Computed values

compound  space group  system  observed  theory  remark  volume per atom [Å^3/atom]
cubic GaPtNb  F-43m, cubic  -  -  r2SCAN meta-GGA  -  18.2
monoclinic Ga3InN3As  Cm, monoclinic  -  -  PET-OMAD-S (machine-learned potential)  -  14.6
cubic Cu4PtAl  F-43m, cubic  -  -  EAM (force field)  -  12.9
tetragonal InAuS2  P-4m2, tetragonal  -  -  DFT (PBEsol)  -  23.6
tetragonal AuPd2Sc  P4/mmm, tetragonal  -  -  PET-OMat-S (machine-learned potential)  -  16.6
orthorhombic Al2NiRh  Cmmm, orthorhombic  -  -  optPBE-vdW  -  13.0
D022-Ga3Ti  -  -  volume 15.75 Å³/atom (diffraction)  DFT-LDA  -  14.7
SrCaSn2TeS3  Pm  -  -  r2SCAN+rVV10  -  28.0
triclinic SnInCuTe3Se  P1, triclinic  -  -  DFT (PBEsol)  -  30.2
tetragonal ZnCsAs  P4/nmm, tetragonal  -  -  r2SCAN meta-GGA  -  28.8
HfCuAl2  P4/mmm  -  -  revTPSS  -  15.6
Cs2PbZn2O4  C2/m  -  -  DFT (PBEsol)  -  18.4
NaLiK2S2  C2  -  -  PET-OMAD-S (machine-learned potential)  -  25.3
chalcopyrite SnZnSb2  -  (110)-plane biaxial strain: +1.5%  -  PBEsol+D3  -  31.6
rhombohedral Cu3K2CsAs2  R-3m, rhombohedral  under an applied pressure of 2 GPa  -  WC  -  23.5
orthorhombic AlGa3AsSb3  Pmm2, orthorhombic  (100)-plane biaxial strain: +2.4%  -  r2SCAN meta-GGA  -  28.3
tetragonal Sc4Gd  I4/mmm, tetragonal  -  -  HISS  doubtful  27.4
orthorhombic WMo2N6  C222, orthorhombic  -  -  MACE-MPA-0 (machine-learned potential)  -  21.3
Ba2AgP  R3m  -  -  PET-OMat-S (machine-learned potential)  -  39.6
tetragonal Au3Pt  P4/mmm, tetragonal  -  -  SCAN+rVV10  -  16.3
tetragonal Al2Ru  I4/mmm, tetragonal  -  -  MACE-MPA-0 (machine-learned potential)  -  13.8
CoPtNi2GeSi  P4mm  -  -  MACE-MPA-0 (machine-learned potential)  -  12.6
Ba2CoGa  R3m  -  -  DFT (PBEsol)  -  33.1
rhombohedral Hf2SrBaO6  R3, rhombohedral  under an applied pressure of 5 GPa  -  SCAN+rVV10  -  14.5